DFT results

PBE0 run on rutile magnesium fluoride (remark: the highest of several in any direction) finished: zone-centre longitudinal optic mode frequency = 617 cm⁻¹
MS2 run on dimorphite (tetraarsenic trisulfide) finished: unit cell dimension a = 9.410 Å, b lattice parameter = 8.314 Å, c = 10.645 Å [measured: a = 9.12, b = 7.99, c = 10.1 Å (diffraction, on the paper's own axes)]
optB88-vdW run on B2 LuIr [Pm-3m] finished: heat of formation = -1.00 eV atom⁻¹ [measured: formation enthalpy -171 kJ/mol, or -0.886 eV/atom (298 K, high temperature calorimetry)]
revPBE run on Ni31Si12 [P321] finished: polycrystalline shear modulus G = 64.5 GPa, orientation-averaged Young's modulus = 174 GPa, ν_iso = 0.347, C11 = 286 GPa, C12 = 154 GPa, C13 = 135 GPa [measured: Ni31Si12 (P321): Young's modulus 177 GPa (average in polycrystalline thin film)]
rev-vdW-DF2 run on Ti2GeC MAX phase [P6_3/mmc] finished: polycrystalline shear modulus G = 110 GPa, orientation-averaged Young's modulus = 269 GPa, ν_iso = 0.223, C11 = 293 GPa, C12 = 80.3 GPa, C13 = 102 GPa
BLYP run on perovskite potassium magnesium trifluoride finished: volume = 13.5 Å³ per atom [measured: volume 12.67 Å³/atom (diffraction)]
HSE06 hybrid DFT run on B1 ytterbium arsenide, on the r2SCAN structure finished: theoretical band-gap energy = 0.00 eV [measured: band gap 0 eV (a metal, no gap)]
r2SCAN meta-GGA run on B1 zirconium mononitride finished: cohesion energy = 7.18 eV atom⁻¹ [measured: cohesive energy 7.25 eV per atom (NaCl type)]
revPBE run on Ni2NbAl [Fm-3m] finished: total magnetic moment per atom = 0.00 μB/atom
optB86b-vdW run on orthorhombic zinc silicon nitride finished: heat of formation = -0.92 eV atom⁻¹
optB86b-vdW run on rock-salt europium(II) selenide [Fm-3m] finished: total magnetic moment per atom = 3.48 μB/atom [measured: saturation moment per atom 3.35 μB (powder, saturation magnetization extrapolated to 0 K)]
PBE+D3 run on rock-salt rubidium bromide [Fm-3m] finished: longitudinal sound speed cl = 2.61 km s⁻¹, shear-wave speed = 1.42 km s⁻¹, ΘD = 129 K [measured: longitudinal speed of sound 2.59 km/s (at 298 K), transverse speed of sound 1.37 km/s (B1, polycrystal), Debye temperature 132 K (calorimetric, from specific heat between half and 1.5 times theta)]